| Formula | Symmetry | Case | Theory | Remark | Result | measured |
|---|---|---|---|---|---|---|
| ZrSe2 | - | P_{Se} in a sheet, P doping level: 4.17% | PBEsol | - | theoretical largest energy gap near the Fermi level 0.253 eV; theoretical occupied-unoccupied gap 0.000 eV | - |
| Ga2InSbAs2 | No. 156 | neutral Ga_{As} (next to 3 Ga and 1 In), 24-atom supercell | LDA | - | DOS within ~0.4 eV of EF 0.236 states/eV per atom | - |
| TiSrBaO4 | No. 107 | (100) slab, slab thickness = 3.9 Å | PBE | doubtful: it includes the strain energy of another functional's geometry | E_surf 0.64 J/m2 | - |
| PdTiSi2 | No. 31 | - | r²SCAN+rVV10 | - | DOS within ~0.2 eV of EF 0.371 states/eV per atom | - |
| MnFeNi2 | I-4m2 | (100) surface, 7.1 Å film | LDA | - | vacuum work function 4.24 eV | - |
| cubic KBH4 | F-43m | (110) surface, 4.7 Å film | LDA | - | E_vac − E_CBM 0.86 eV | - |
| GeSiCSn | No. 160 | (11-20) slab, slab thickness = 11.2 Å | PBE | - | DOS within ~0.2 eV of EF 0.168 states/eV per atom | - |
| MoNi | P4/mmm | W substituting for Mo, under +1.6% of biaxial strain in the (001) plane, 25% W | WC | - | DOS within ~0.4 eV of EF 0.995 states/eV per atom | - |
| AlGaN2 | P3m1 | neutral Al vacancy (site 2 of 2), 32-atom cell | RPBE | - | net μ_spin per cell 3 μ_B; largest local magnetic moment (spin contribution) 0.700 μ_B | - |
| MoN | No. 38 | W_{Mo}, 25% W-doped, under -3% (10-10) epitaxial strain | LDA | - | DOS within ~0.4 eV of EF 0.510 states/eV per atom | - |
| B2 MnNi | No. 221 | - | PBE | - | cell volume per atom 12.4 A^3/atom | volume = 13.23 Å³/atom (diffraction) |
| AlAg | No. 141 | (001) slab, slab thickness = 10.5 Å | EAM (force field) | - | E_surf 1.00 J/m2 | - |
| AlGa2As3 | No. 6 | Si_{As} (site 5 of 6), 1/12 substitution | PBE | - | lattice parameter a 7.027 Å; b lattice parameter 4.061 Å; cell length c 10.01 Å; mean distance between the dopant and its 4 nearest neighbours 2.436 Å; change in cell volume per atom -0.222 % | - |
| Nb2O5 | Cm | - | LAK | doubtful: it includes the strain energy of another functional's geometry | E_f -2.96 eV per atom | Nb2O5 (phase not stated): formation enthalpy = -455.2 kcal/mol (298 K, combustion calorimetry) |
| SnMg4GeSi2N8 | No. 1 | - | PBEsol | - | E_f -0.90 eV per atom | - |
| NbTl3Se4 | No. 217 | - | HSE06@PBE | - | theoretical band-gap energy 2.56 eV | - |
| beta-quartz BeF2 | - | - | PBE | - | theoretical smallest valence-to-conduction band gap at the same k-point 8.009 eV | - |
| MoWSSe3 | P3m1 | neutral Se vacancy (site 3 of 3), 24-atom cell, from the pure elements | PBE+D3(BJ) | - | formation energy 3.03 eV | - |
| zinc-blende GaP | F-43m | (110) surface, 15.4 Å film | HSE06@PBE | - | E_vac − E_CBM 3.99 eV | electron affinity = 3.74 eV ((110) face, photoemission ionisation energy less the band gap) |
| TaVP2 | Imm2 | (100) surface, 4.8 Å film | PBE | - | vacuum work function 4.62 eV | - |
| Nb2CAs MAX phase | - | P_{As}, 1/8 substitution | PBEsol | - | ΔE_sub -0.53 eV | - |
| SnGe | No. 156 | Sb_{Ge} (site 1 of 3), 1/12 substitution | PBE | doubtful: it includes the strain energy of another functional's geometry | ΔE_sub 0.13 eV | - |
| SrSi2 | - | (11-20) film, approx. thickness 10 Å, La instead of the outermost Sr | PBEsol | - | vacuum work function 3.87 eV | - |
| Al5Zn3 | No. 10 | Mg_{Zn} (next to 9 Al and 3 Zn), Mg doping level: 8.33% | r2SCAN | - | lattice parameter a 4.799 Å; b lattice parameter 2.811 Å; cell length c 9.280 Å; mean distance between the dopant and its 12 nearest neighbours 2.848 Å; change in cell volume per atom 1.300 % | - |